- GeSe2 (germanium diselenide) [#186], -4.5% equibiaxial strain in (0001): r2SCAN+rVV10 cell parameter a 3.435 Å, c-axis length 12.63 Å, calculated density 5.929 g/cm³, average nearest-neighbour interatomic distance 2.505 Å, shortest Se–neighbor distance in the first coordination shell 2.505 Å, distance from Se to its farthest first-shell neighbor 2.506 Å; vs measured: unstrained GeSe2 (amorphous): density = 4.22 g/cm³
- Ta5V [#65], +1.5% equibiaxial strain in (010): r2SCAN+SOC density of states N(E) averaged over approximately EF ± 0.2 eV 1.418 states/eV per atom
- Ga7PAs4Sb2 [R3m]: DFT (PBEsol) lowest zone-centre optic mode frequency (negative when imaginary) 29.77 1/cm, average κL at 300 K 16.80 W m⁻¹ K⁻¹, κph(300 K) perpendicular to the c axis 19.10 W m⁻¹ K⁻¹, lattice thermal conductivity parallel to c (300 K) 12.21 W m⁻¹ K⁻¹, mean phonon thermal conductivity κph at 300 K, excluding phonon-isotope scattering 17.11 W m⁻¹ K⁻¹
- wolframite InTaO4 [P2/c], +1% biaxial strain in the (001) plane, other dimensions held: hybrid DFT (HSE06) calculated electronic band gap 5.21 eV
- NbVFe [#74], ε_biax = +2.4% in the (010) plane, all other strains zero: DFT (r2SCAN) (remark: doubtful) density of states N(E) averaged over approximately EF ± 0.2 eV 0.856 states/eV per atom, spin polarization near EF 27.13 %, highest spin moment of any atom 2.177 μ_B, E_strain -60.58 meV/atom, average in-plane normal stress (+ tensile, − compressive) -0.074 GPa
- PbGe2Br6 [#12]: DFT (PBEsol) (remark: doubtful: it relaxed to a cell whose proportions differ from the given one's by over 8%) hole effective mass mh* harmonically averaged over directions 2.061 m0
- ZrNi5 [#65]: PET-OMat-S (machine-learned potential) formation enthalpy -0.26 eV per atom; vs measured: ZrNi5 (F-43m): formation enthalpy = -210 kJ/mol, or -0.362 eV per atom
- CaIn2Ga2 [P-3m1]: optB88-vdW formation enthalpy -0.24 eV per atom
- Sc2Se [#129], fixed Sc2S cell: TM density of states N(E) averaged over approximately EF ± 0.2 eV 0.758 states/eV per atom
- CsBiS2 [#160]: DFT-LDA calculated electronic band gap 1.11 eV; vs measured: CsBiS2 (β, CsSbS2 type, P21/c): band gap = 1.43 eV
- Ge8SiC [#44], -2.4% equibiaxial strain in (001): PET-OMAD-S (machine-learned potential) E_strain 10.18 meV/atom, average in-plane normal stress (+ tensile, − compressive) -3.510 GPa
- ordered BiSbS0.5Se0.5Te2 [#8], ε_[001] = -1%, uniaxial: HSE06+D3(BJ) calculated electronic band gap 0.84 eV